First-principles data

(001)-oriented FeRu surface [Fd$\bar{3}$m], 7.3 Å thick film; PBEsol (remark: not the ground state); vacuum work function: 4.79 eV
CdMnSSe [R3m], neutral Cd antisite on the Mn site, 32-atom supercell, referenced to the pure elements; PET-OMat-S (machine-learned potential); defect formation energy: -0.08 eV
(001)-oriented YNbO$_4$ surface [P2/c], 5.3 Å thick film; LDA; computed smallest direct gap: 3.981 eV; vs experimental value: bulk YNbO4 (C2/c): band gap 4.4 eV (transmittance)
ordered Hf$_{0.5}$Zr$_{0.5}$SSe, 2D sheet; PBE; a: 3.731 Å; b-axis length: 6.451 Å; average nearest-neighbour interatomic distance: 2.601 Å; thickness between the outermost atoms: 3.236 Å; average bond length from Se to its 3 closest atoms: 2.693 Å
ordered Si$_{0.5}$Ge$_{0.5}$ [P1]; r2SCAN; a: 3.925 Å; b-axis length: 5.541 Å; c lattice constant: 10.37 Å
Ni8As6BiSb [Fmm2]; revTPSS; density of electronic states g(E) within roughly 0.4 eV on either side of the Fermi level: 0.599 states/eV per atom
ordered Ge$_{1.5}$Sn$_{1.5}$N$_4$ [Pm]; HSE06@PBE; computed band-gap energy: 1.74 eV
demicheleite-(Cl) (BiSCl) [Pnma]; LDA; computed max. energy gap near E$_F$: 1.571 eV; computed gap between the highest occupied and lowest unoccupied levels: 1.571 eV; vs experimental value: band gap 1.89 eV (SbSI type)
(0001)-oriented A-type Sc$_2$O$_3$ surface, 22.2 Å thick film; rSCAN; VBM depth below vacuum: 7.25 eV
HfZrSe6 [Pm]; PBE+D3(BJ); E$_{form}$: -1.06 eV per atom
Ba$_2$SrTi$_3$O$_9$ [P$\bar{3}$m1]; LDA; atomic volume: 12.0 Å³/atom
(010)-oriented TiAl surface [C2/m], 7.3 Å thick film; PET-OMat-S (machine-learned potential); surface energy γ: 1.84 J/m²
(11$\bar{2}$0)-oriented rhombohedral LaAlO$_3$ surface, 10.7 Å thick film; PBEsol; VBM depth below vacuum: 6.29 eV
(110)-oriented V$_2$N surface [I4$_1$/amd], 4.2 Å thick film; PBEsol; vacuum work function: 3.75 eV
CoSbS [P213], neutral Co vacancy, 24-atom cell, from the pure elements; LAK (remark: doubtful: it includes the strain energy of another functional's geometry); defect formation energy: 2.12 eV
Li$_2$CdCl$_4$ [Fd$\bar{3}$m]; PBE+D3; Γ-point frequency of the computational cell's topmost phonon branch: 366.7 cm⁻¹; Poisson's ratio (Hill): 0.371; longitudinal wave velocity of the polycrystalline aggregate: 3.944 km/s; aggregate shear-wave velocity V$_S$: 1.788 km/s; Debye temperature (elastic): 215.5 K
ordered HfNCl$_{0.5}$Br$_{0.5}$ [R3m]; MACE-MPA-0+D3(BJ) (machine-learned potential); VRH shear modulus G: 24.68 GPa; Young's modulus E in the Hill approximation: 64.15 GPa; c$_{11}$: 172.0 GPa; c$_{12}$: 91.33 GPa; c$_{13}$: 16.93 GPa; c$_{33}$: 39.99 GPa
Mo3 Re1 S8 [Imm2], point defect Sb(S) (site 2 of 4), 6.25% Sb-doped; PBE+D3(BJ) (remark: doubtful); density of electronic states g(E) within roughly 0.4 eV on either side of the Fermi level: 0.149 states/eV per atom
(11$\bar{2}$0)-oriented Nb$_2$CN surface [P3m1], 9.8 Å thick film; r2SCAN; computed band-gap energy: 0.00 eV
ordered In$_{0.25}$Al$_{0.75}$As [Cm]; PET-OMat-S+D3(BJ) (machine-learned potential); E$_{form}$: -0.34 eV per atom
KLiNb2O6 [C2], Ti substituting for Nb (site 1 of 2), 1 in 6; PBEsol; substitution energy: 1.29 eV
ordered Al$_{0.75}$In$_{0.25}$P$_{0.25}$As$_{0.75}$ [Pmm2]; PBEsol; energy relative to the composition-weighted average of In$_4$PAs$_3$ and Al$_4$PAs$_3$ in their Pmm2 forms: 7.711 meV atom⁻¹
NaLiTaNbO6 [R3], neutral Ta vacancy, 40-atom cell, from the pure elements; PBEsol; defect formation energy: 17.28 eV
Ti$_2$Sn$_3$Se$_{10}$ [C2/m]; r2SCAN+D3(BJ); density of electronic states g(E) within roughly 0.4 eV on either side of the Fermi level: 0.212 states/eV per atom
Al13Ge2P12As3 [Cm], close pair; CHGNet 0.3.0+D3(BJ) (machine-learned potential); pair association energy (negative favors association): 0.000 eV
(11$\bar{2}$0)-oriented AlCo surface [P$\bar{6}$m2], 5.4 Å thick film; CHGNet 0.3.0 (machine-learned potential); surface energy γ: 1.67 J/m²
(100)-oriented In$_2$AlSb$_3$ surface [I$\bar{4}$m2], 9.2 Å thick film; HSE06@PBE; computed smallest direct gap: 1.361 eV
(0001)-oriented ordered Hf$_{0.25}$Zr$_{0.75}$ surface [P6$_3$/mmc], 10.2 Å thick film; LDA (remark: doubtful: it includes the strain energy of another functional's geometry); surface energy γ: 1.86 J/m²
(100)-oriented ordered Ge$_{0.8}$Si$_{0.2}$ surface [C2/m], slab thickness 17.2 Å, H-passivated; HSE06@PBE; computed smallest direct gap: 1.485 eV; vs experimental value: Ge0.8Si0.2 (hexagonal (lonsdaleite, 2H) random alloy, P63/mmc): band gap 0.57 eV (nanostructure, 4 K, photoluminescence)
ordered SnAs$_{0.75}$P$_{0.25}$ [Pm$\bar{3}$m], Te incorporated on the P sublattice, on 1 of 4 sublattice sites; PBEsol; density of electronic states g(E) within roughly 0.4 eV on either side of the Fermi level: 0.382 states/eV per atom
(100)-oriented AuCd-type MoIr surface, 6.7 Å thick film; PBE; average nearest-neighbour interatomic distance: 2.661 Å; slab thickness between the outermost nuclei: 4.336 Å; smallest interatomic separation: 2.653 Å
cubic BaF$_2$ [Fm$\bar{3}$m], K incorporated on the Ba sublattice, on 1 of 8 sublattice sites; r2SCAN; net magnetic moment of the simulation cell (spin only): 1 μ_B; maximum atom-resolved spin moment: 0.093 μ_B